Ce3ZrO8 [P4/mmm] by HSE => theoretical band gap 3.53 eV
BaFeAlO₄ [P6₃, no. 173] by r²SCAN+U+rVV10 => density 4.35 g/cm³
monoclinic Cs₂CdI₄ [P2₁/m, no. 11] by HSE => theoretical band gap 3.77 eV
LiZn₂AlTe₄ [I4̄2m, no. 121] by DFT-LDA => net moment 0.00 μB/atom
Mg₂MnPt₃ [P4/mmm, no. 123] by r²SCAN => shear modulus 71 GPa, Young's modulus 184 GPa
Rb₇Pd₄O₈ [C2/m, no. 12] by r²SCAN => theoretical band gap 0.00 eV
WSeS [R3m, no. 160] by r²SCAN+D4 => theoretical least direct gap 1.83 eV; vs expt.: WSeS (alloy, P63/mmc): optical gap = 1.77 eV (1 layer, micro-photoluminescence peak)
MnCrS₂ [C2/m, no. 12] by r²SCAN+rVV10 => largest atomic moment 4.24 μB, magnetisation 0.00 T, lead of parallel spins over the best other order -171 meV per magnetic atom
NaLaTa2O7 [I-4m2] by HSE => theoretical band gap 3.85 eV
YPt₂Si₂ [P4/nmm, no. 129] by GGA-PBE => volume 17.4 Å³/atom
BaIn₂Te₄ [I4̄2d, no. 122] by r²SCAN => volume 40.5 Å³/atom
TlB2F7 [Pa-3] by r²SCAN => energy of formation -2.88 eV/atom